Simulation summary

Compound, Symmetry, Method, Remark, Result, measured
KNpGeO5, C2/c, DFT-HSE06, -, theoretical min. direct gap 3.30 eV, -
Li2PdTeO6, R3, DFT-r2SCAN, -, theoretical min. direct gap 2.34 eV; theoretical E_gap with SO coupling 2.32 eV, -
Fr2PtH4, I4/mmm, DFT-HSE06, -, theoretical min. direct gap 3.47 eV; theoretical E_gap with SO coupling 2.95 eV; theoretical minimum direct band gap with spin-orbit coupling 3.14 eV, -
Rb3AcO3, Imma, DFT-HSE06, -, theoretical min. direct gap 2.07 eV; theoretical E_gap with SO coupling 1.83 eV; theoretical minimum direct band gap with spin-orbit coupling 1.83 eV, -
TlTiVO6, P42nm, DFT-HSE06, -, theoretical min. direct gap 1.92 eV; theoretical E_gap with SO coupling 1.93 eV; theoretical minimum direct band gap with spin-orbit coupling 1.93 eV, -
neptunium(III) chloride, Cmcm, DFT-HSE06, -, theoretical min. direct gap 3.44 eV, -
uranyl selenate, P21/c, DFT-HSE06, -, theoretical min. direct gap 4.39 eV; theoretical E_gap with SO coupling 4.07 eV; theoretical minimum direct band gap with spin-orbit coupling 4.07 eV, -
Sr6Bi2Ga12O27, R3, DFT-HSE06, -, theoretical min. direct gap 4.45 eV; theoretical E_gap with SO coupling 4.13 eV; theoretical minimum direct band gap with spin-orbit coupling 4.15 eV, -
Li5Fe3O2F10, P1, DFT-HSE06, -, theoretical min. direct gap 3.13 eV, -
Na2Ca2NpO6, C2/m, DFT-r2SCAN, -, theoretical min. direct gap 2.22 eV; theoretical E_gap with SO coupling 1.91 eV, -
Sr3TeS2, P-3m1, DFT-HSE06, -, theoretical min. direct gap 2.98 eV; theoretical E_gap with SO coupling 2.06 eV; theoretical minimum direct band gap with spin-orbit coupling 2.91 eV, -
LiNd2FeO6, R-3, r²SCAN+U, 4f levels left out, theoretical min. direct gap 1.86 eV, -
MgTiNi2Bi2, I-42d, DFT-HSE06, -, theoretical min. direct gap 0.47 eV; theoretical E_gap with SO coupling 0.43 eV; theoretical minimum direct band gap with spin-orbit coupling 0.47 eV, -
strontium titanium trioxide, P21/m, DFT-HSE06, -, theoretical min. direct gap 5.94 eV; theoretical E_gap with SO coupling 5.79 eV, "SrTiO3 (cubic perovskite, Pm-3m): band gap 3.2 eV; SrTiO3 (perovskite, Pm-3m): smallest direct gap 3.75 eV (ellipsometry)"
silver antimony disulfide, Pnma, DFT-r2SCAN, -, theoretical min. direct gap 1.49 eV; theoretical E_gap with SO coupling 1.45 eV, "AgSbS2 (miargyrite, monoclinic, Cc): band gap 1.72 eV (powder, diffuse reflectance spectroscopy); AgSbS2 (phase not stated): band gap 1.73 eV"
Na2MgB4N4H20, I41/a, DFT-HSE06, -, theoretical min. direct gap 6.58 eV; theoretical E_gap with SO coupling 6.52 eV, -